Task: estimate the HISS result for Sc3RhIn2 (P4/mmm).
Answer: calculated band gap 0.00 eV

Task: estimate the PET-OMAD-S (machine-learned potential) result for tetragonal SrAu2As2 (I4/mmm, tetragonal) (remark: without LO-TO splitting).
Answer: highest zone-center phonon 192 cm⁻¹

Q: What does GGA-PBEsol give for BC8 silicon (+0.5% biaxial strain in the (111) plane)?
A: The volume is 18.1 Å³ per atom.
When unstrained Si (Ia-3) is measured, the volume is 18.26 Å³/atom (diffraction).

Q: What does HSE06 give for hexagonal ScZrSnN (P63mc, hexagonal) (on the lattice of ScTiSnN)?
A: The density of states within about 0.2 eV of the Fermi level is 0.276 states/eV per atom.

Q: What does GGA-PBEsol give for Ni2AuSn (Fm-3m)?
A: The elastic constant C44 is 74.37 GPa and the Poisson's ratio (Hill average) is 0.418.

Q: What does mBEEF give for tetragonal Y3PdMg2 (P4/mmm, tetragonal)?
A: The volume is 25.3 Å³ per atom.

Q: What does r²SCAN give for monoclinic Co3IrPt8 (C2/m, monoclinic)?
A: The volume is 14.3 Å³ per atom.

Task: estimate the rMGGAC result for monoclinic VW2CN2 (C2, monoclinic).
Answer: calculated band gap 0.00 eV